Computed values

Experimentally, Te2Cl (Pnma) has a density of 5.08 g/cm³ (single crystal, X-ray density, X-ray diffraction). HSEsol predicts that Te2Cl (Pnma, No. 62) (without spin polarization) has a calculated minimum vertical gap between the valence and conduction bands of 1.77 eV and a density ρ of 4.62 g/cc. r2SCAN+rVV10 gives CsKI2Cl2 (I4mm) a cell volume per atom of 40.2 Å³ per atom. r²SCAN gives Cs2K3TlO4 (P21/m) (remark: the crystal is unstable) a reaction energy for O2 evolution of 3.26 eV per molecule. r²SCAN predicts that LiOsO3 (P6_322, No. 182) has a magnetic moment of 0.00 μB/atom. Experiment gives Cs2S2O6 (P63mc) a volume of 20.19 Å³/atom (diffraction). PBE gives Cs2S2O6 (P63mc) a cell volume per atom of 22.6 Å³ per atom. r²SCAN gives spinel CdCr2Se4 a ferromagnetic stabilization energy at fixed geometry of 22.4 meV per magnetic atom, a change in ferromagnetic stabilization energy per 1% increase in volume of 0.23 meV per magnetic atom, an excess volume ΔV/V of the FM configuration over the antiparallel configuration of 0.06 % and a FM/AFM ratio of local magnetic moment magnitudes of 1.01. Experimentally, La2GeI2 (P-3m1) has a volume of 37.29 Å³/atom (diffraction). r2SCAN+rVV10 gives La2GeI2 (Pmc2_1, No. 26) a cell volume per atom of 35.0 Å³ per atom. In the lab, KBe2(BO3)F2 (R32) shows a density of 2.4 g/cm³ (single crystal). r²SCAN predicts that KBe2(BO3)F2 (R-3c) has a density ρ of 2.44 g/cc, a signed distance to the hull of all other phases (positive above) of -26 meV/atom and an atomization energy per atom of 5.81 eV per atom. HSE06 gives LiAlO2 (P63mc) a calculated E_g of 8.35 eV. PBE gives KNbO2 (P6_3/mmc, No. 194) a cell volume per atom of 12.9 Å³ per atom. r²SCAN gives RaSrSnO4 (C2/m, No. 12) a magnetic moment of 0.00 μB/atom. PBE predicts that Ru2TaSi (I4/mmm, No. 139) has a formation energy per atom of -0.50 eV per atom. r2SCAN+rVV10 gives AgSiAs (R3m, No. 160) a formation energy per atom of 0.09 eV per atom. r2SCAN+U gives Mn2O3(OH) (Pm) (remark: the magnetic order is undecided) a magnetic moment of 0.00 μB/atom. PBE predicts that CsLi5Te2Cl2 (C222, No. 21) has a magnetic moment of 0.00 μB/atom. r²SCAN gives YbLuGa4 (Pmmn) a cell volume per atom of 19.5 Å³ per atom.